Computed values

ordered HgSe0.8Te0.2 in I-4m2
functional: r²SCAN
a-axis lattice constant: 4.450 angstrom
c-axis lattice parameter: 31.13 angstrom
density ρ: 7.792 g cm⁻³
average nearest-neighbour interatomic distance: 2.703 angstrom

Sc2GaN3 in P-3m1
functional: GGA-PBE
a-axis lattice constant: 3.161 angstrom
c-axis lattice parameter: 7.588 angstrom
density ρ: 5.100 g cm⁻³
average nearest-neighbour interatomic distance: 2.210 angstrom
minimum distance from Sc to its nearest neighbors: 2.229 angstrom
maximum distance from Sc to its first-shell neighbors: 2.250 angstrom

ordered HfGa0.5Al0.5 in Cmmm, +2% biaxial strain in the (010) plane
functional: GGA-PBE
a-axis lattice constant: 6.129 angstrom
b-axis length: 8.056 angstrom
c-axis lattice parameter: 3.074 angstrom
density ρ: 9.927 g cm⁻³
average nearest-neighbour interatomic distance: 2.961 angstrom
minimum distance from Ga to its nearest neighbors: 2.961 angstrom

ordered W0.5Mo0.5SSe in Cm
functional: PBE+D3(BJ)
a-axis lattice constant: 12.55 angstrom
b-axis length: 3.217 angstrom
c-axis lattice parameter: 11.13 angstrom
density ρ: 7.498 g cm⁻³
average nearest-neighbour interatomic distance: 2.443 angstrom
lattice angle β of the conventional cell: 98.66 deg

MgEuNi in P213
functional: PBE+U
a-axis lattice constant: 6.707 angstrom

Se in P3121, -1% biaxial strain in the (0001) plane
functional: PBE+D3(BJ)
a-axis lattice constant: 4.019 angstrom
c-axis lattice parameter: 5.165 angstrom
density ρ: 5.446 g cm⁻³
average nearest-neighbour interatomic distance: 2.450 angstrom
minimum distance from Se to its nearest neighbors: 2.450 angstrom
maximum distance from Se to its first-shell neighbors: 2.450 angstrom
lab value: unstrained Se (grey, P3121): density = 4810 kg/m³; unstrained Se (metallic, hexagonal A8, P3121): a = 4.364, c = 4.959 Å (298 K)

ordered InGa0.5Al0.5O3 in Cm
functional: GGA-PBE
a-axis lattice constant: 12.73 angstrom
b-axis length: 3.221 angstrom
c-axis lattice parameter: 6.076 angstrom
density ρ: 5.736 g cm⁻³
average nearest-neighbour interatomic distance: 1.940 angstrom
lattice angle β of the conventional cell: 101.0 deg

Ta3Nb4Ru7 in P4mm, +0.75% biaxial strain in the (001) plane
functional: GGA-PBE
a-axis lattice constant: 3.083 angstrom
c-axis lattice parameter: 23.78 angstrom
density ρ: 11.92 g cm⁻³
average nearest-neighbour interatomic distance: 2.721 angstrom
minimum distance from Ru to its nearest neighbors: 2.664 angstrom
maximum distance from Ru to its first-shell neighbors: 3.231 angstrom

Ba2ZrRuO6 in Fm-3m
functional: GGA-PBEsol
a-axis lattice constant: 8.141 angstrom
density ρ: 6.930 g cm⁻³
average nearest-neighbour interatomic distance: 2.177 angstrom

SiTi3Se8 in P-4m2, at 1 GPa
functional: LDA
a-axis lattice constant: 4.314 angstrom
c-axis lattice parameter: 12.82 angstrom
density ρ: 5.592 g cm⁻³
average nearest-neighbour interatomic distance: 2.474 angstrom
average distance from the Si site to its 4 nearest neighbors: 2.476 angstrom

B2 TiRu, at 5 GPa
functional: GGA-PBEsol
a-axis lattice constant: 3.024 angstrom
density ρ: 8.945 g cm⁻³
average nearest-neighbour interatomic distance: 2.619 angstrom
minimum distance from Ti to its nearest neighbors: 2.619 angstrom
maximum distance from Ti to its first-shell neighbors: 2.619 angstrom
relative change in volume ΔV/V_0: -2.033 %
lab value: TiRu (B2, Pm-3m) at ambient pressure: a = 3.07 Å

cristobalite-type BAsO4 in I-4
functional: GGA-PBEsol
a-axis lattice constant: 4.523 angstrom
c-axis lattice parameter: 6.809 angstrom
density ρ: 3.569 g cm⁻³
average nearest-neighbour interatomic distance: 1.513 angstrom
lab value: a = 4.458, c = 6.796 Å, density = 3.64 g/cm³ (tetragonal, 298 K)

InGaPI in P4mm
functional: rev-vdW-DF2
a-axis lattice constant: 3.651 angstrom
c-axis lattice parameter: 8.140 angstrom
density ρ: 5.241 g cm⁻³
average nearest-neighbour interatomic distance: 2.830 angstrom

Fe3CoNi8 in P2/m, +0.75% uniaxial strain along [001]
functional: GGA-PBE
a-axis lattice constant: 5.032 angstrom
b-axis length: 3.511 angstrom
c-axis lattice parameter: 7.965 angstrom
density ρ: 8.641 g cm⁻³
average nearest-neighbour interatomic distance: 2.492 angstrom
minimum distance from Fe to its nearest neighbors: 2.479 angstrom

WZrS3Se in P3m1
functional: r2SCAN+D3(BJ)
a-axis lattice constant: 3.392 angstrom
c-axis lattice parameter: 12.45 angstrom
density ρ: 6.025 g cm⁻³
average nearest-neighbour interatomic distance: 2.509 angstrom
minimum distance from Se to its nearest neighbors: 2.560 angstrom
maximum distance from Se to its first-shell neighbors: 2.560 angstrom

Bi-I
functional: GGA-PBEsol
a-axis lattice constant: 4.524 angstrom
c-axis lattice parameter: 11.63 angstrom
density ρ: 10.10 g cm⁻³
average nearest-neighbour interatomic distance: 3.077 angstrom
minimum distance from Bi to its nearest neighbors: 3.077 angstrom
maximum distance from Bi to its first-shell neighbors: 3.446 angstrom
lab value: a = 4.546 Å (rhombohedral), density = 9.8 g/cm³ (native bismuth)

CsMgVF6 in Imma
functional: PBE+U
a-axis lattice constant: 7.361 angstrom
b-axis length: 7.566 angstrom
c-axis lattice parameter: 10.52 angstrom

orthorhombic TiNiSi in Pnma, +3% biaxial strain in the (100) plane
functional: GGA-PBE
a-axis lattice constant: 6.024 angstrom
b-axis length: 3.774 angstrom
c-axis lattice parameter: 7.241 angstrom
density ρ: 5.433 g cm⁻³
average nearest-neighbour interatomic distance: 2.425 angstrom
minimum distance from Ni to its nearest neighbors: 2.333 angstrom
lab value: TiNiSi (Pnma): a = 6.139 Å (powder, Guinier X-ray diffraction, on the paper's own axes)

PbCdSe2 in R-3m
functional: GGA-PBEsol
a-axis lattice constant: 4.156 angstrom
c-axis lattice parameter: 20.26 angstrom
density ρ: 7.851 g cm⁻³
average nearest-neighbour interatomic distance: 2.888 angstrom

Pt2AgCu5 in Cmmm
functional: GGA-PBEsol
a-axis lattice constant: 7.231 angstrom
b-axis length: 7.587 angstrom
c-axis lattice parameter: 3.788 angstrom
density ρ: 13.04 g cm⁻³
average nearest-neighbour interatomic distance: 2.588 angstrom
minimum distance from Ag to its nearest neighbors: 2.617 angstrom

ilmenite-type MnGeO3, -1.2% uniaxial strain along [0001]
functional: r²SCAN
a-axis lattice constant: 5.031 angstrom
c-axis lattice parameter: 14.20 angstrom
density ρ: 5.621 g cm⁻³
average nearest-neighbour interatomic distance: 1.917 angstrom
minimum distance from O to its nearest neighbors: 1.877 angstrom
maximum distance from O to its first-shell neighbors: 2.080 angstrom
lab value: MnGeO3 (ilmenite, R-3): a = 5.013 Å (high-pressure phase); unstrained MnGeO3 (orthopyroxene, Pbca): density = 4.777 g/cm³ (calculated from lattice constants, X-ray diffraction)

NaYGe2O6 in P4/mmm, at 8 GPa
functional: GGA-PBEsol
a-axis lattice constant: 3.677 angstrom
c-axis lattice parameter: 7.450 angstrom
density ρ: 5.821 g cm⁻³
average nearest-neighbour interatomic distance: 1.985 angstrom
minimum distance from Na to its nearest neighbors: 2.600 angstrom
maximum distance from Na to its first-shell neighbors: 2.762 angstrom

alpha-Si3N4 in P31c, -2.4% biaxial strain in the (0001) plane
functional: GGA-PBEsol
a-axis lattice constant: 7.585 angstrom
c-axis lattice parameter: 5.718 angstrom
density ρ: 3.271 g cm⁻³
average nearest-neighbour interatomic distance: 1.714 angstrom
minimum distance from Si to its nearest neighbors: 1.705 angstrom
maximum distance from Si to its first-shell neighbors: 1.741 angstrom
lab value: unstrained Si3N4 (α, P31c): a = 7.766 Å, density = 3.2 g/cm³ (ceramic, hot pressed)

In7NP6 in Imm2
functional: GGA-PBEsol
a-axis lattice constant: 4.063 angstrom
b-axis length: 28.61 angstrom
c-axis lattice parameter: 5.716 angstrom
density ρ: 5.017 g cm⁻³
average nearest-neighbour interatomic distance: 2.435 angstrom
minimum distance from In to its nearest neighbors: 2.189 angstrom

MnCo in Pm-3m
functional: GGA-PBEsol
a-axis lattice constant: 2.809 angstrom
density ρ: 8.531 g cm⁻³
average nearest-neighbour interatomic distance: 2.433 angstrom
minimum distance from Mn to its nearest neighbors: 2.433 angstrom
maximum distance from Mn to its first-shell neighbors: 2.433 angstrom

TiBr4 in C2/c, -2.4% biaxial strain in the (001) plane
functional: r2SCAN+D3(BJ)
a-axis lattice constant: 11.98 angstrom
b-axis length: 7.358 angstrom
c-axis lattice parameter: 6.384 angstrom
density ρ: 4.336 g cm⁻³
average nearest-neighbour interatomic distance: 2.414 angstrom
minimum distance from Ti to its nearest neighbors: 2.340 angstrom
lab value: unstrained TiBr4 (β, Pa-3): density = 3.37 g/cm³ (298 K)

MnFe7 in Cmmm, -0.5% biaxial strain in the (010) plane
functional: GGA-PBEsol
a-axis lattice constant: 2.764 angstrom
b-axis length: 3.946 angstrom
c-axis lattice parameter: 15.74 angstrom
density ρ: 8.627 g cm⁻³
average nearest-neighbour interatomic distance: 2.402 angstrom
minimum distance from Mn to its nearest neighbors: 2.397 angstrom

LiAg2Ge in Fm-3m
functional: GGA-PBE
a-axis lattice constant: 6.431 angstrom
density ρ: 7.376 g cm⁻³
average nearest-neighbour interatomic distance: 2.785 angstrom
lab value: a = 6.326 Å (diffraction)

RhSn in P63/mmc
functional: GGA-PBE
a-axis lattice constant: 3.954 angstrom
c-axis lattice parameter: 5.776 angstrom
density ρ: 9.409 g cm⁻³
average nearest-neighbour interatomic distance: 2.701 angstrom

ordered Sn0.25Si0.75O2 in Pmm2, -1% uniaxial strain along [001]
functional: GGA-PBE
a-axis lattice constant: 6.238 angstrom
b-axis length: 6.250 angstrom
c-axis lattice parameter: 5.626 angstrom
density ρ: 5.011 g cm⁻³
average nearest-neighbour interatomic distance: 1.804 angstrom
minimum distance from Si to its nearest neighbors: 1.706 angstrom

LuTlPI in R3m
functional: PBE+D3(BJ)
a-axis lattice constant: 4.043 angstrom
c-axis lattice parameter: 25.42 angstrom
density ρ: 7.439 g cm⁻³
average nearest-neighbour interatomic distance: 2.859 angstrom
minimum distance from Lu to its nearest neighbors: 2.668 angstrom
maximum distance from Lu to its first-shell neighbors: 2.668 angstrom

Pt3Ge2 in Cmcm, +2.4% uniaxial strain along [010]
functional: GGA-PBEsol
a-axis lattice constant: 3.421 angstrom
b-axis length: 12.46 angstrom
c-axis lattice parameter: 7.537 angstrom
density ρ: 15.10 g cm⁻³
average nearest-neighbour interatomic distance: 2.554 angstrom
minimum distance from Pt to its nearest neighbors: 2.538 angstrom